Simulation summary

Within GFN1-xTB (tight binding), aluminum indium phosphide (Al3InP4) (space group P-43m) is found to have a volume of 22.6 Å³/atom.
Within MACE-MPA-0 (machine-learned potential), Na2Li2OS (space group R-3m) is found to have a volume of 16.9 Å³/atom.
MnNiCo2 intermetallic (space group P4mm) was studied in PET-OMat-S (machine-learned potential), where its volume equals 10.8 Å³/atom.
Within SevenNet-0 (machine-learned potential), Fe5Co4Pd intermetallic (space group P4/mmm) (remark: doubtful: it relaxed to a cell whose proportions differ from the given one's by over 8%) is found to have a volume of 11.9 Å³/atom.
Experimentally, unstrained Cs2TeCl6 (Fm-3m) has a volume of 31.65 Å³/atom (diffraction). Within DFT (PBEsol), vacancy-ordered double perovskite Cs2TeCl6 (space group Fm-3m) (+1% biaxial strain in the (001) plane) is found to have a volume of 31.8 Å³/atom.
Experimentally, Pr2O3 (P321) has a volume of 15.40 Å³/atom (diffraction). Within SevenNet-0 (machine-learned potential), dipraseodymium trioxide (Pr2O3) (space group P-3m1) is found to have a volume of 16.1 Å³/atom.
tin zinc oxide (SnZnO2) (space group P3m1) was studied in DFT (PBEsol), where its volume equals 14.8 Å³/atom.
In experiments on CdIn2Te4 (I-4), the volume is 34.10 Å³/atom (diffraction). defect chalcopyrite cadmium indium telluride was studied in DFT (PBEsol), where its volume equals 34.5 Å³/atom.